Computed values

CaLaNi₂S₆ [Fm3̄m] by PBE -> DOS within ~0.2 eV of EF 0.671 states/eV per atom
chalcopyrite ZnGeAs₂ by r²SCAN -> calculated Eg (direct) 0.629 eV [expt.: band gap = 1.15 eV (chalcopyrite, at Γ)]
CaPbZrTiO6 [Pm], +3% biaxial strain in the (010) plane, other dimensions held by PBE -> calculated Eg (direct) 2.990 eV
willemite-II Si₃N₄ [I4̄3d], pressurized to 3 GPa by PBEsol (remark: without LO-TO splitting) -> ω_max(Γ) 934 cm^-1 [expt.: Si3N4 (beta, P63/m) at ambient pressure: highest zone-centre phonon = 1045 cm⁻¹ (ceramic, 300 K, micro-Raman)]
Ti₃Co₃Ge₂Si [P6̄2m] by PBEsol -> cell volume per atom 13.0 Å³/atom
39R-SiC, uniaxial [0001] strain of +0.75% by PBEsol -> hole effective mass (harmonic mean over directions) 0.729 m_0, E_strain 0.950 meV per atom, longitudinal stress in uniaxial tension (+) or compression (−) 3.959 GPa [expt.: SiC (6H, P63mc): hole mass = 1 m_e (p-type, Hall measurements)]
HfCo₄Al₈ [I4/mmm] by MS2 -> DOS within ~0.4 eV of EF 0.523 states/eV per atom
rhombohedral BaTiO₃ [R3m] by GW (G0W0@PBE) -> calculated bandgap 4.26 eV [expt.: BaTiO3 (perovskite, P4mm): band gap = 3.3 eV (approximate)]